| Formula | Space group | System | measured | Method | Mean atomic volume [Å³/atom] |
|---|---|---|---|---|---|
| BiGe$_2$Sb$_3$Te$_8$ | Cm, No. 8 | uniaxial strain ε = +1.5% along [010] | - | DFT (PBEsol) | 29.5 |
| La$_2$LuO$_6$Y | P3m1, No. 156 | -1.5% (0001) biaxial strain | - | MACE-MPA-0 (machine-learned potential) | 14.8 |
| rocksalt zirconium(III) nitride | Fm-3m, No. 225 | - | volume = 11.99 Å³/atom (diffraction) | DFT (PBE) | 12.2 |
| Br$_6$PTl$_3$ | Fm-3m, No. 225 | external pressure of 0.5 GPa | - | DFT-LDA | 31.3 |
| Al$_3$AsPSb | P3m1, No. 156 | - | - | DFT-LDA | 23.6 |
| red copper oxide (Cu$_2$O) | Pn-3m, No. 224 | - | volume = 12.97 Å³/atom (diffraction) | PET-MAD-S 1.6 (machine-learned potential) | 12.7 |
| InScO3 | P63/mmc | - | - | DFT (PBEsol) | 12.7 |
| NbMoCSi | Pmm2 | - | - | DFT (PBEsol) | 13.3 |
| Al$_3$GaMg$_2$O$_8$ | Cm, No. 8 | - | - | DFT (PBEsol) | 10.1 |
| Al2BAs3 | P3m1 | - | - | PET-OMAD-S (machine-learned potential) | 19.8 |
| Al$_2$AsSb | R3m, No. 160 | +1% (0001) biaxial strain | - | DFT (PBEsol) | 26.4 |
| Li$_2$NbO$_6$Ta | R-3, No. 148 | - | - | vdW-DF | 11.2 |
| HfTiSi3Ge | Cm | - | - | r2SCAN meta-GGA | 15.6 |
| Hf$_5$N$_7$Zr$_2$ | C2/m, No. 12 | - | - | DFT (PBE) | 11.9 |
| chalcopyrite silver selenogallate | - | uniaxial strain ε = +0.8% along [100] | unstrained AgGaSe2 (I-42d): volume = 24.42 Å³/atom (diffraction) | DFT (PBEsol) | 24.5 |
| ThCr2Si2-type As$_2$BaRu$_2$ | - | - | - | DFT-LDA | 20.3 |
| FeCoB2 | I-4m2 | +0.5% uniaxial strain along [100] | - | DFT (PBEsol) | 7.7 |
| magnesium titanium trioxide (MgTiO$_3$) | Pm-3m, No. 221 | external pressure of 8 GPa | MgTiO3 (R-3) at ambient pressure: volume = 10.25 Å³/atom (diffraction) | r2SCAN meta-GGA | 10.7 |
| Bi2SeTe2 | R-3m | - | - | PBE+D3(BJ) | 31.7 |
| Zr2SiO3 | P-6m2 | - | - | DFT (PBE) | 13.7 |
| Al$_6$As$_5$Sb | Cm, No. 8 | - | - | DFT (PBEsol) | 23.9 |
| CrN$_4$Ru$_2$Ta | P3m1, No. 156 | - | - | DFT (PBEsol) | 9.8 |
| HfSi$_8$Ti$_2$Zr | Amm2, No. 38 | +1% (001) biaxial strain | - | PET-OMat-S (machine-learned potential) | 15.7 |
| wurtzite ZnO | P63mc | - | volume = 11.80 Å³/atom (diffraction) | SCAN | 11.8 |
| Ag$_8$KLuSb$_4$ | C2/m, No. 12 | - | - | PET-OMAD-S (machine-learned potential) | 21.4 |
| lithium hexachloroniobate (LiNbCl$_6$) | R-3, No. 148 | uniaxial strain ε = -0.8% along [0001] | - | vdW-DF | 25.1 |
| In$_2$SSe | P-6m2, No. 187 | - | - | PBE+D3(BJ) | 27.7 |
| TaNbP2 | Pc | +1.5% biaxial strain in the (001) plane | - | DFT (PBEsol) | 15.7 |
| EuFe$_2$Ga$_6$Pt$_4$ | Immm, No. 71 | - | - | PBE+U | 16.4 |
| Mo$_3$TaTi$_2$ | Cmmm, No. 65 | -2% (001) biaxial strain | - | DFT (PBEsol) | 15.5 |
| HfSe$_4$Zr | Pc, No. 7 | - | - | SevenNet-0 (machine-learned potential) | 23.6 |
| Si2GeO6 | C222 | +0.8% uniaxial strain along [100] | - | DFT (PBE) | 14.9 |